Computed values

Rb2Zn3GeP4 (C222, no. 21), start: r²SCAN by G₀W₀@r2SCAN -> G0W0-corrected r2SCAN minimum direct band gap 1.03 eV, smallest vertical gap minus band gap by single-shot GW on r2SCAN orbitals 0.00 eV
ordered Ga0.75Al0.25N (Pm, no. 6), start: r²SCAN by G₀W₀@r2SCAN -> G0W0-corrected r2SCAN minimum direct band gap 4.12 eV, smallest vertical gap minus band gap by single-shot GW on r2SCAN orbitals 0.00 eV [experiment: Ga0.75Al0.25N (alloy, P63mc): band gap = 3.95 eV (film, 106 nm, 300 K, spectroscopic ellipsometry)]
PbS3 (P21/m, no. 11), start: r²SCAN by G₀W₀@r2SCAN -> G0W0-corrected r2SCAN minimum direct band gap 0.92 eV, smallest vertical gap minus band gap by single-shot GW on r2SCAN orbitals 0.09 eV
antifluorite Mg2Ge (Fm-3m, no. 225), start: r²SCAN by G₀W₀@r2SCAN -> G0W0-corrected r2SCAN minimum direct band gap 1.92 eV, smallest vertical gap minus band gap by single-shot GW on r2SCAN orbitals 1.17 eV [experiment: smallest direct gap = 1.6 eV (fluorite, Γ15 to Γ1 transition, from optical spectra)]
post-perovskite MgGeO3, start: r²SCAN by G₀W₀@r2SCAN -> G0W0-corrected r2SCAN minimum direct band gap 5.60 eV, smallest vertical gap minus band gap by single-shot GW on r2SCAN orbitals 0.03 eV [experiment: MgGeO3 (Pbca): optical gap = 5.68 eV (polycrystal, 295 K, diffuse reflectance)]
BiScS3 (R3c), start: r²SCAN by G₀W₀@r2SCAN -> G0W0-corrected r2SCAN minimum direct band gap 2.67 eV, smallest vertical gap minus band gap by single-shot GW on r2SCAN orbitals 0.02 eV
Ge2SiSe6 (C2/c, no. 15), start: r²SCAN by G₀W₀@r2SCAN -> G0W0-corrected r2SCAN minimum direct band gap 2.36 eV, smallest vertical gap minus band gap by single-shot GW on r2SCAN orbitals 0.00 eV
BaCuSiTe3 (Pc), start: r²SCAN by G₀W₀@r2SCAN -> G0W0-corrected r2SCAN minimum direct band gap 2.31 eV, smallest vertical gap minus band gap by single-shot GW on r2SCAN orbitals 0.11 eV
HfSnS3 (Pnma, no. 62), start: r²SCAN by G₀W₀@r2SCAN -> G0W0-corrected r2SCAN minimum direct band gap 1.70 eV, smallest vertical gap minus band gap by single-shot GW on r2SCAN orbitals 0.01 eV
cubic HfW2O8, start: r²SCAN by G₀W₀@r2SCAN -> G0W0-corrected r2SCAN minimum direct band gap 6.42 eV, smallest vertical gap minus band gap by single-shot GW on r2SCAN orbitals 0.09 eV
YZrO3 (C2, no. 5), start: r²SCAN by G₀W₀@r2SCAN -> G0W0-corrected r2SCAN minimum direct band gap 1.50 eV, smallest vertical gap minus band gap by single-shot GW on r2SCAN orbitals 0.03 eV
Li2ZnCl4 (Fd-3m), start: r²SCAN by G₀W₀@r2SCAN -> G0W0-corrected r2SCAN minimum direct band gap 7.43 eV, smallest vertical gap minus band gap by single-shot GW on r2SCAN orbitals 0.00 eV